Computed values

Q: What does r²SCAN+U give for Ca₂CoWO₆ (calcium cobalt tungsten oxide) (#14)?
A: The elastic constant (C46) is 0.6 GPa.

Task: estimate the r²SCAN+rVV10 shifted to the HSE06 gap result for SiH₂S (#59).
Answer: onset of direct absorption at 1 per μm 5.17 eV, calculated onset above band gap 0.83 eV, onset of direct absorption at 10 per μm 6.60 eV, direct absorption at 589 nm 0.00 per μm and efficiency of an ideal solar cell 0.5 μm thick by direct absorption 0.0 %

Q: What does r2SCAN give for La₃Y₄S₈ (lanthanum yttrium sulfide) (#12)?
A: The resistivity times mean free path along worst axis is 23.4 ×10⁻¹⁶ Ω m².

Q: What does r2SCAN give for Ti4CuZnC2 (P-6m2)?
A: The nearest neighbours (Ti–C) is 2.09 Å, the nearest neighbours (Ti–Cu) is 2.72 Å and the nearest neighbours (Ti–Zn) is 2.85 Å.

Task: estimate the r2SCAN result for Sc6MgCo2 (Immm).
Answer: largest spin moment within a sphere 0.36 μB

Task: estimate the r2SCAN result for LaPaV₂O₈ (lanthanum protactinium vanadium oxide) (#82).
Answer: net moment 0.17 μB/atom

Task: estimate the r²SCAN+rVV10 result for Ba₂FePaS₅ (barium iron protactinium sulfide) (#36).
Answer: nearest neighbours (Fe–S) 2.29 Å, nearest neighbours (Pa–S) 2.64 Å and nearest neighbours (Ba–S) 3.05 Å

Q: What does r²SCAN+U give for NbVO₄ (niobium vanadium oxide) (#14)?
A: The electrons per atom (filled shells, Nb 4d) is 2.5, the band centre from the valence band top (filled shells, Nb 4d) is -5.37 eV, the electrons per atom (filled shells, V 3d) is 3.1, the band centre from the valence band top (filled shells, V 3d) is -2.35 eV, the electrons per atom (filled shells, O 2p) is 4.9 and the band centre from the valence band top (filled shells, O 2p) is -4.17 eV.

Q: What does r²SCAN+U give for Ba₂CuMgCr₂F₁₄ (#15)?
A: The energy above hull is 23 meV/atom and the density is 4.70 g/cm³.

Q: What does r2SCAN give for TaNiIr (C2/m)?
A: The unscreened plasma energy of free electrons is 3.26 eV, the least unscreened plasma energy over polarisations is 3.03 eV, the lowest plasmon is 17.37 eV, the sunlight absorbed by an opaque piece is 43 %, the daylight through a 10 nm film is 19 % and the width of hyperbolic range is 0.00 eV.

Q: What does r2SCAN give for the Sc-Hf-Pd compound ScHf₂Pd₃ (#74)?
A: The field gradient Vzz (Sc) is -0.66 ×10²¹ V/m², the field gradient's asymmetry (Sc) is 0.36, the quadrupole coupling size (Sc) is 3.49 MHz and the highest NQR line (Sc) is 0.739 MHz.

Q: What does r²SCAN+rVV10 give for MnH₃C₇O₃ (#2)?
A: The mean electron mass is 13.00 m_e.

Task: estimate the r2SCAN result for C1b MnPtSn.
Answer: magnetisation 0.77 T and spin polarisation at Fermi level -26 %
Experimentally, it has a net moment of 1.14 μB/atom.

Q: What does r²SCAN+rVV10 give for Cs₂NaEuCl₆ (cesium sodium europium chloride) (#225)?
A: The electron density of states mass is 3.4 m_e, the effective density of conduction states at 300 K is 1.6e+20 per cm³, the distance to the conduction bottom of the other spin is 4.02 eV, the hole mass is 3.8 m_e, the hole density of states mass is 4.8 m_e and the effective density of valence states at 300 K is 2.7e+20 per cm³.

Q: What does r²SCAN+rVV10 give for BaLaAsO (#26) (remark: elastically unstable)?
A: The elastic constant (C44) is 15.3 GPa, the elastic constant (C55) is 22.9 GPa and the elastic constant (C66) is -12.5 GPa.

Q: What does r2SCAN give for Pd₁₂Te (palladium telluride) (#2)?
A: The calculated band gap is 0.00 eV.

Task: estimate the r2SCAN result for Ba2Pd6SnSi (C2/m).
Answer: energy of formation -0.68 eV/atom

Q: What does r²SCAN+rVV10 give for SbAsS₃ (#62)?
A: The electrons per atom (filled shells, Sb 5s) is 1.9, the band centre from the valence band top (filled shells, Sb 5s) is -8.29 eV, the electrons per atom (filled shells, Sb 5p) is 2.4, the electrons per atom (filled shells, As 4s) is 1.9, the band centre from the valence band top (filled shells, As 4s) is -9.91 eV and the electrons per atom (filled shells, As 4p) is 2.6.

Q: What does r²SCAN+rVV10 give for C15H14FNO4 (Pc)?
A: The electron density of states mass is 5.7 m_e, the effective density of conduction states at 300 K is 3.4e+20 per cm³, the distance to the next conduction band is 0.02 eV, the hole mass is 11 m_e, the hole density of states mass is 9.3 m_e and the effective density of valence states at 300 K is 7.1e+20 per cm³.

Task: estimate the r2SCAN result for GdErO₂Se (#156).
Answer: electron density of states mass 1.0 m_e, effective density of conduction states at 300 K 2.5e+19 per cm³, distance to the next conduction band of its spin 0.07 eV, hole mass 0.82 m_e, hole density of states mass 2.1 m_e and effective density of valence states at 300 K 7.5e+19 per cm³

Task: estimate the r²SCAN with spin–orbit coupling result for the Pt-Cr-Al compound Pt₂CrAl (#139).
Answer: magnetic anisotropy constant 12.0 MJ/m³ and magnetic anisotropy energy 4.3 meV per magnetic atom

Task: estimate the r2SCAN result for Y₂Pt₄Ge₃Sb (#115).
Answer: density 11.2 g/cm³

Q: What does r2SCAN give for Ta₃Pt₂N (tantalum platinum nitride) (#213)?
A: The quadrupole coupling size (N) is 0.437 MHz and the highest NQR line (N) is 0.327 MHz.

Q: What does r2SCAN give for the Sr-Pd-Zn compound Sr₃Pd₄Zn₄ (#71)?
A: The electrons per atom (filled shells, Pd 4d) is 9.7, the band centre from the Fermi level (filled shells, Pd 4d) is -2.93 eV, the electrons per atom (filled shells, Zn 3d) is 10 and the band centre from the Fermi level (filled shells, Zn 3d) is -7.35 eV.

Q: What does r2SCAN give for the Hf-Nb-Zn compound Hf₃NbZn₄ (#123)?
A: The electrons per atom (filled shells, Hf 5d) is 3.6, the band centre from the Fermi level (filled shells, Hf 5d) is -2.06 eV, the electrons per atom (filled shells, Nb 4d) is 4.8, the band centre from the Fermi level (filled shells, Nb 4d) is -1.99 eV, the electrons per atom (filled shells, Zn 3d) is 9.9 and the band centre from the Fermi level (filled shells, Zn 3d) is -7.47 eV.

Q: What does r²SCAN+rVV10 give for CsPaCl5 (C2/c)?
A: The sizes of spin moments (with spin-orbit coupling, Pa) is 0.84 μB.

Task: estimate the r²SCAN+rVV10 result for Sr₂BiGaS₅ (strontium bismuth gallium sulfide) (#36).
Answer: energy of formation -1.50 eV/atom

Q: What does r²SCAN+rVV10 give for TbYH₂I₄ (#187)?
A: The hole mass (in the ab plane) is 1.3 m_e and the hole mass (along c) is 0.76 m_e.

Task: estimate the r²SCAN+rVV10 result for Se2O5 (P21/c).
Answer: mean electron mass 1.20 m_e

Q: What does r2SCAN give for NiIrGe₂ (nickel iridium germanide) (#31)?
A: The energy of formation is -0.34 eV/atom.

Task: estimate the r2SCAN result for LiBa₂AlSi₂ (lithium barium aluminum silicide) (#72).
Answer: field gradient Vzz (Li) 0.07 ×10²¹ V/m², field gradient's asymmetry (Li) 0.35, quadrupole coupling size (Li) 0.072 MHz, highest NQR line (Li) 0.037 MHz, field gradient Vzz (Ba) 4.11 ×10²¹ V/m² and field gradient's asymmetry (Ba) 0.78

Task: estimate the r2SCAN result for Pb4ZrSb3O13 (R3m).
Answer: mean Bader basin volume (Pb) 22.4 Å³, mean Bader basin volume (Zr) 10.1 Å³, mean Bader basin volume (Sb) 9.2 Å³ and mean Bader basin volume (O) 13.6 Å³